First-principles data

18R-ZnS in R3m / GGA-PBEsol / static ε_r: 8.9 [measured: ZnS (phase not stated): static permittivity = 8.3 (bulk value)]
orthorhombic IrTi5 in Cmmm, #65 / HSE / density of states within about 0.2 eV of the Fermi energy: 0.821 states/eV per atom
hexagonal SnSc4N2S in P-6m2, #187 / PET-MAD-S 1.6 (machine-learned potential) / bulk modulus B: 119 GPa
Na2CdSbH in P4/mmm / GGA-PBEsol / computed band gap: 0.00 eV
HfSiO4 in I41/a, on the lattice of TiSiO4 / GGA-PBEsol / static ε_r: 14.4 [measured: unstrained HfSiO4 (I41/amd): static permittivity = 9.71 (powder, LCR meter at 1 MHz)]
rhombohedral ordered Zn0.75Cd0.25CN2 in R-3m, #166 / AM05 (remark: doubtful: it includes the strain energy of another functional's geometry) / ΔH_mix relative to CdCN2 (R-3m) and ZnCN2 (R-3m): 14.95 meV per atom
tetragonal ordered K0.5Na1.5Te in P-4m2, #115 / PET-OMat-S (machine-learned potential) / lowest zone-center optical phonon frequency (negative if imaginary): 55.37 cm⁻¹
B35 iron germanide, +3% biaxial strain parallel to (10-10) / MACE-MPA-0 (machine-learned potential) / average volume per atom: 14.8 A^3/atom [measured: unstrained FeGe (P213): volume = 12.89 Å³/atom (diffraction)]
RbScCdF6 in P312 / GGA-PBEsol / elastic tensor component C33: 24.52 GPa / elastic tensor component C44: 10.96 GPa / isotropic Poisson ratio (VRH): 0.324 / longitudinal sound speed in the polycrystalline material: 3.477 km s⁻¹ / transverse acoustic velocity v_T in polycrystalline form: 1.773 km s⁻¹ / Debye characteristic temperature from elastic data: 222.9 K
orthorhombic NiYB2 in Amm2, #38, uniaxial strain ε = +2.25% along [100] / r²SCAN / lowest zone-center optical phonon frequency (negative if imaginary): 141.6 cm⁻¹
monoclinic AuAg2Pd6Mg3 in C2/m, #12, -0.8% biaxial strain parallel to (001) / HSE / computed band gap: 0.00 eV
Hf2AuAg3 in P4mm / GGA-PBEsol / average volume per atom: 17.9 A^3/atom
rhombohedral ordered Mg0.5Cd0.5Se in R3m, #160 / GLLB-SC / computed band gap: 2.61 eV
tetragonal AuSiP2 in P-4m2, #115 / r²SCAN / phonon contribution to the basal-plane electrical resistivity at 300 K: 41.72 micro-ohm cm / c-axis resistivity due to electron-phonon scattering at 300 K: 76.89 micro-ohm cm / e-ph coupling constant: 0.545 / mean free path of electrons at 300 K: 4.851 nm
HfPt in P4/nmm / AM05 / density of states within about 0.4 eV of the Fermi energy: 0.805 states/eV per atom
BaGa2Se4 in I4/m / r²SCAN (remark: doubtful) / harmonic average of the effective mass of holes over crystal directions: 0.826 mₑ